DFT results

Compound	Symmetry	System	Method	Remark	Result	measured
hexagonal LaSH	P-6m2	-	GW (G0W0 from HSE06)	-	calculated minimum direct band gap 3.974 eV	-
tetragonal ordered Sc0.2Al0.4Ga0.4N	I-4m2	-0.5% (001) biaxial strain	HSE	-	calculated minimum direct band gap 3.671 eV; strain energy 0.499 meV per atom; mean in-plane stress σ∥ (positive = tensile) -1.250 GPa	-
SnS	P21/m	-	optB88-vdW	-	calculated minimum direct band gap 0.873 eV	SnS (α, orthorhombic): smallest direct gap = 1.3 eV
Ba2ScTaO6	Pmm2	-	LDA	-	calculated minimum direct band gap 1.561 eV	Ba2ScTaO6 (Fm-3m): band gap = 4.66 eV (powder, diffuse reflectance)
tetragonal Cd2TeSO8	P-4m2	-	HSE	-	calculated minimum direct band gap 4.030 eV	-
monoclinic C10H6B2F4N4	C2/m	-	HISS	-	calculated minimum direct band gap 5.474 eV	-
monoclinic HfSnPt2Se8	P2/m	-0.75% (001) biaxial strain	HSE	-	calculated minimum direct band gap 1.488 eV	-
monoclinic Lu2AlNbO7	Cm	+1.6% (001) biaxial strain	HSE06@PBE	-	calculated minimum direct band gap 6.205 eV	-
triclinic C16H48Ge4Al2P2	P-1	-	HSE06+D3	-	calculated minimum direct band gap 5.096 eV	-
tetragonal Ca2MoSeO8	I-4	applied [110]–[001] shear of +3.6%	r2SCAN+rVV10	-	calculated minimum direct band gap 4.386 eV	-
wurtzite ZnS	-	applied [1-100]–[11-20] shear of +2.4%	LDA	-	calculated minimum direct band gap 2.168 eV	unstrained ZnS (2H, P63mc): band gap = 3.91 eV (2 K, gap at Gamma)
tetragonal CsNa2BiSe4	I-42m	-	GGA-PBEsol	-	calculated minimum direct band gap 0.682 eV	-
Cs2TaOBr5	I4mm	at 1.5 GPa	ωB97X	-	calculated minimum direct band gap 7.872 eV	-
trigonal GaAs5Se6Te3	P3m1	-1.5% (0001) biaxial strain	GW (G0W0 from HSE06)	doubtful: the result may have an error that comes from the set-up or the analysis	calculated minimum direct band gap 0.936 eV	-
orthorhombic Cs3RbOI2	Immm	using the Cs3RbOBr2 cell parameters	HSE	-	calculated minimum direct band gap 2.050 eV	-
pyrochlore Y2Zr2O7	-	+3.6% [001] uniaxial strain	HSEsol	-	calculated minimum direct band gap 4.327 eV	-
C8H4N2S2	P21/c	-	LDA	-	calculated minimum direct band gap 2.895 eV	-
Hf3SnS5Se3	P3m1	-	r²SCAN	-	calculated minimum direct band gap 1.311 eV	-
tetragonal AuBGeS4	I-4	using the AgBGeS4 cell parameters	GGA-PBEsol	-	calculated minimum direct band gap 1.295 eV	-
orthorhombic YAuOS	Cmme	-1% (001) biaxial strain	HSE	-	calculated minimum direct band gap 1.127 eV; mh* (harmonic average over directions) 0.306 m_0; strain energy 2.264 meV per atom; mean in-plane stress σ∥ (positive = tensile) -1.799 GPa	-
tetragonal Al2GeSe	I-42d	-2.4% (001) biaxial strain	DD-r2SCANH	-	calculated minimum direct band gap 2.164 eV	-
triclinic BaGe7P10	P1	using the BaSi7P10 cell parameters	HSE	-	calculated minimum direct band gap 1.347 eV	-
monoclinic B2S2O9	C2	P = 6 GPa	DD-RSH-CAM	-	calculated minimum direct band gap 12.83 eV	-
SrTa2O6	P4/mmm	+2% biaxial strain in the (001) plane, other dimensions held	HSE	-	calculated minimum direct band gap 4.117 eV; median energy of optical transitions 9.094 eV; strain energy 16.66 meV per atom; mean in-plane stress σ∥ (positive = tensile) 9.678 GPa	unstrained SrTa2O6 (orthorhombic, Pnma): band gap = 4.4 eV
rhombohedral Sr2TiPbO6	R-3	-	GGA-PBEsol	-	calculated minimum direct band gap 2.046 eV	-
trigonal ordered ZnS0.625Se0.25Te0.125	P3m1	-	sX-LDA	-	calculated minimum direct band gap 0.806 eV	-
cubic Cs2LiNF6	Fm-3m	P = 9 GPa	r2SCANh	-	calculated minimum direct band gap 4.202 eV	-
monoclinic Sn4Se3SC4N4F4	Pm	+1.5% (001) biaxial strain, out-of-plane dimension fixed	HSE	-	calculated minimum direct band gap 3.662 eV	-
rhombohedral CdBi2S4	R-3m	-	rev-vdW-DF2	-	calculated minimum direct band gap 0.746 eV	-
orthorhombic ordered Cs2AuAs0.5P0.5	Amm2	-0.8% [100] uniaxial strain	GLLB-SC	-	calculated minimum direct band gap 2.250 eV	-
rhombohedral Li5HF4	R-3m	-	HSE	-	calculated minimum direct band gap 7.085 eV; mh* (harmonic average over directions) 1.422 m_0	-
orthorhombic In4GeO4	Cmc2_1	-	r2SCAN0	-	calculated minimum direct band gap 2.570 eV	-